Calculated properties

PBE run on Mg2TeSe (P-4m2) finished: volume = 31 Å³/atom
revPBE run on (10-10)-oriented hexagonal MoGe surface (P6/mmm), 6.2 Å thick finished: work function = 4.0 eV
SCAN run on hexagonal CaCuP (P63/mmc), Mg substitutional on Cu (Mg_Cu), sublattice concentration 1/8 (remark: doubtful: it includes the strain energy of another functional's geometry) finished: substitution energy = 1.1 eV
AM05 run on (001)-oriented monoclinic Cr2TiS4 surface (C2/m), 10.6 Å thick finished: work function = 4.7 eV
LDA+SOC run on orthorhombic GeS, ultrathin sheet, 1-layer finished: ionization potential = 5.2 eV [observed: GeS (orthorhombic (GeS-type, Pnma)): ionisation energy = 5.7 eV (photoemission)]
optB86b-vdW run on Ag5CuSn2 (Pm), under +0.8% of biaxial strain in the (001) plane (on the ordered crystal's own axes) finished: density of states within about 0.4 eV of the Fermi level = 0.268 states/eV per atom
revPBE run on (10-10)-oriented rhombohedral CoAl surface (R-3m), 3.9 Å thick finished: magnetic moment = 0.4 μB/atom
SCAN run on monoclinic In6P2As3Sb (Cm) (remark: doubtful: it includes the strain energy of another functional's geometry) finished: formation energy = -0.3 eV/atom
PBE run on orthorhombic Hf3CN2 (Immm) finished: density of states within about 0.2 eV of the Fermi level = 0.260 states/eV per atom
rVV10 run on half-Heusler YPdSb finished: calculated widest gap near the Fermi level = 0.213 eV, calculated gap between filled and empty levels = 0.213 eV
r2SCAN run on VCl3 (R-3), sheet, 1 layer finished: largest spin moment on one atom = 1.862 μB
MACE-MPA-0 (machine-learned potential) run on NbWSe2Te2 (P3m1), Cl substituting for Te (site 1 of 4), 1 in 12 (remark: doubtful: it includes the strain energy of another functional's geometry) finished: substitution energy = 0.1 eV